Benchmark for La3Co2Sn7 (Cmmm)

Volume
- expt.: 24.28 Å³/atom (diffraction)
- calculated, PBE: 24.94 Å³/atom
- calculated, r2SCAN+rVV10: 24.37 Å³/atom
- calculated, r2SCAN: 24.73 Å³/atom
- calculated, PBEsol: 23.82 Å³/atom
- calculated, SevenNet-l3i5 (machine-learned potential): 25 Å³/atom